Simulation summary

With HSE06, we obtain for KAgCdS2 (P2/c, No. 13) a cell parameter a of 7.140 Å, a b of 5.746 Å and a c-axis length of 6.940 Å.
Calculations on lutetium pyrosilicate (P2_1/c, No. 14) with HSE06 yield a theoretical bandgap of 6.7 eV. Measurements on Lu2Si2O7 (C2/m) find an optical gap of 7.15 eV (10 K, exciton peak in synchrotron VUV luminescence excitation).
With r2SCAN, we obtain for FeCo3Pd2 (P-3m1, No. 164) a formation energy from the elements of 0.1 eV atom⁻¹.
With PET-MAD-S 1.6 (machine-learned potential), we obtain for a substitutional Bi impurity at the Si site in Nb3Si2 (P4/mbm, No. 127) (1 out of 12) a ΔE_sub of 3.6 eV.